DFT results

Crystal  Symmetry  Case  Functional  Remark  E_vac − EF [eV]  experiment
(11-20) TiCrC2 surface  R-3m  7.3 Å slab  DFT-PBEsol  -  4.44  -
TaWS2Se2  Pm  two-dimensional structure, 1-layer  DFT-PBE  doubtful  5.45  -
(10-10) ZrAlN2 surface  P-3m1  5.2 Å slab  BLYP  -  3.67  -
MoVTe4  Pmma  two-dimensional structure, 1-layer  rev-vdW-DF2  -  5.12  -
Ni2GeSi  Pmc21  (010) surface, 5.6 Å film  DFT-PBEsol  -  4.45  -
(101) CoNiSi4 surface  P4/mmm  12.3 Å slab  BLYP  -  4.44  -
WSi2  -  (101) thin film, thickness ~9 Å, As replacing the outermost Si atoms  DFT (r2SCAN)  -  4.65  -
(100) FeCoN surface  Pmn2_1  7.0 Å slab  DFT-PBE  -  4.62  -
(10-11) alpha-Bi surface  -  18.9 Å slab  DFT-PBE  -  4.25  Bi (α-As type, R-3m): work function 4.3 eV
PdCd3  -  (111) thin film, thickness ~7 Å, Al replacing the outermost Cd atoms  WC  -  4.53  -
(110) Ta2GaAl surface  Pmmm  11.6 Å slab  DFT-PBEsol  -  4.69  -
(110) Ti surface  Fm-3m  10.0 Å slab  PW91  -  3.36  Ti (P63/mmc): work function 4.33 eV
(0001) hexagonal TaSi2 surface  -  8.7 Å slab  DFT-PBEsol  -  4.26  TaSi2 (P6222): work function 4.71 eV (298 K)
PtPdGeSi  Pmc21  (010) surface, 18.5 Å film  vdW-DF-cx  -  4.67  -
(001) NbS2 surface  I4_1/amd  11.9 Å slab  DFT (r2SCAN)  -  5.20  -
Fe2CoNiB2  Fmm2  (110) surface, 7.0 Å film  DFT (LDA)  -  4.97  -
MgCuSn  F-43m  (110) surface, 4.4 Å film  DFT (LDA)  -  4.38  -
Sb4Se3Te3  -  bismuth-on-selenium substitution (site 3 of 3) in a sheet, 1 of 6 replaced  SCAN  doubtful  5.15  -
(100) BaMg2Pb2 surface  P4/nmm  4.9 Å slab  DFT-PBEsol  -  3.33  -
(010) HfTi3N2 surface  Amm2  7.0 Å slab  DFT-PBEsol  -  3.66  -
(110) TiWGe2Si2 surface  F222  8.2 Å slab  optB86b-vdW  -  4.40  -
MgPdO2  R-3m  (10-10) surface, 3.5 Å film  DFT (r2SCAN)  -  4.93  -
(100) Nb4CN2 surface  I-4m2  8.8 Å slab  r2SCAN+SOC  -  3.24  -
marcasite-type FeSe2  Pnnm  (100) surface, 4.7 Å film  DFT (LDA)  doubtful  5.22  -
(110) V2MnFe surface  P4/mmm  6.0 Å slab  DFT-PBE  doubtful  4.71  -
(110) Hf2RuNi surface  P4/mmm  4.5 Å slab  DFT-PBEsol  -  3.60  -
NbMo2CN2  P3m1  (11-20) surface, 5.8 Å film  DFT-PBE  -  4.24  -
(10-10) CrMoN2 surface  P6_3/mmc  9.6 Å slab  DFT-PBE  doubtful  4.80  -
MoCoSi  F-43m  (110) surface, 9.8 Å film  DFT-PBE  -  4.67  -
nickeline (NiAs)  P63/mmc  (11-20) surface, 3.6 Å film  DFT (LDA)  -  4.86  -
(100) Y2Sc2InN5 surface  C2/m  19.1 Å slab  DFT (LDA)  -  3.61  -
TaSe2  P6_3/mmc  two-dimensional structure, 2-layer stack  PBE+D3(BJ)  -  5.39  TaSe2 (P63/mmc): work function 5.5 eV (film, 4 layers, in-situ ultraviolet photoemission)